Sr4Zn3Si20 (space group Pm-3n) | r2SCAN meta-GGA | E_f: -0.2 eV per atom
Pt4Ge2As3Se3 (space group #4) | r2SCAN meta-GGA | volume: 19 Å^3/atom
Li3Ba3Sm2ScO9 (space group #15) | r²SCAN+rVV10 | B_0: 100 GPa
ordered Ba0.75Sr0.25Te (space group #221) | HSE06+D3 | volume: 40 Å^3/atom
MgPt2Ru2IrO12 (space group #65) | r2SCAN meta-GGA (remark: the magnetic order is undecided) | largest local moment: 0.46 Bohr magnetons | spontaneous magnetization: 0.00 T | abs((N_↑ − N_↓)/(N_↑ + N_↓)) at E_F: 0.00 % | lowest energy among non-FM spin configurations, referenced to FM: -11 meV per magnetic atom
HgZnBeTe3 (space group Pmn21) | r²SCAN+rVV10 | magnetization M: 0.0 Bohr magnetons per atom
NiAu2Ga4Ge2 (space group #164) | DFT (PBEsol) | shear modulus G: 19 GPa | Young's modulus: 53 GPa
UFe2SiC (space group #63) | r2SCAN meta-GGA | shear modulus G: 70 GPa | Young's modulus: 181 GPa
vanadyl arsenate (space group #9) | r2SCAN meta-GGA | magnetization M: 0.0 Bohr magnetons per atom
SrMg3Pt2Ga2 (space group P3m1) | r2SCAN meta-GGA | E_f: -0.7 eV per atom
Ba3NTe (space group #63) | DFT (PBEsol) | ρ: 5.42 g cm⁻³ | energy above the lowest-energy combination of other phases: 71 meV per atom | DOS at E_F: 0.36 per eV per atom
TaCu3Po3Se (space group #8) | r2SCAN meta-GGA | magnetization M: 0.0 Bohr magnetons per atom
Tb8CrTe13Cl (space group #36) | r2SCAN meta-GGA | B_0: 60 GPa
NbCu2Au15In2 (space group C2/m), (32-1) surface | r2SCAN meta-GGA | WF: 4.9 eV
Na7Mg8CdOF23 (space group #1), (001) slab | r²SCAN+rVV10 | specific surface energy: 0.9 J/m²
Ba8AcZn3Ta6O27 (space group #162) | r2SCAN meta-GGA | E_f: -3.1 eV per atom
chalcopyrite CuBS2 | B3LYP | computed bandgap energy: 3.4 eV; vs experiment: optical gap 3.61 eV (at an unstated temperature, by diffuse reflectance, on a powder)
Na2Mo2O7 (space group C2/m) | r2SCAN meta-GGA | shear modulus G: 14 GPa | Young's modulus: 36 GPa
Ca3BiBO3 (space group #194), elements: metals | r2SCAN meta-GGA (remark: another defect is cheaper) | minimum site-exchange energy of two unlike atoms: 5.29 eV
Co18Ag20Ge3 (space group #147), (0001) slab | r2SCAN meta-GGA | specific surface energy: 0.8 J/m²
Cs8(NO2)(N3)7 (space group #7), (111) slab | r2SCAN meta-GGA | specific surface energy: 0.1 J/m²
BaLaPd2 (space group #38) | r2SCAN meta-GGA | crystal elongation from the Wulff construction: 1.03 | equilibrium morphology flatness: 1.4 | Wulff area ratio A_{hkl}/A_total for the dominant form: 37 % | area-weighted mean surface energy from the Wulff construction: 0.59 J/m² | formation energy E_f of 5 nm NPs: -0.517 eV per atom | Wulff shape sphericity Ψ: 0.90
W4SeS7 (space group P63mc) | r2SCAN meta-GGA | magnetization M: 0.0 Bohr magnetons per atom
Li2BaGeS4 (space group I-42m) | G0W0 from r²SCAN (with r²SCAN's spin-orbit coupling added) | computed smallest direct gap from G0W0 with spin-orbit coupling: 4.07 eV | computed difference between the direct and fundamental band gaps (G0W0+SOC): 0.00 eV
MgFe2Ir4Be (space group #141), Va_Fe^× center, Fe-rich | r2SCAN meta-GGA | E_form: 3.2 eV
Mo3Ni11C2 (space group #65) | r2SCAN meta-GGA | volume: 11 Å^3/atom
Li3MnScTiO6 (space group #5) | r²SCAN+U | E_f: -2.8 eV per atom
La2YAlO6 (space group #36) | r²SCAN+rVV10 | volume: 15 Å^3/atom
Sc8ThN9 (space group #164) | r2SCAN meta-GGA | volume: 12 Å^3/atom
MgTaRuIr (space group F-43m) | r2SCAN meta-GGA | E_f: -0.6 eV per atom
YAu3 (space group #59), (021) slab | r2SCAN meta-GGA | specific surface energy: 0.9 J/m²
Cs2CuAsSe4 (space group I-4) | an optimally tuned hybrid with spin-orbit coupling | computed bandgap energy: 2.0 eV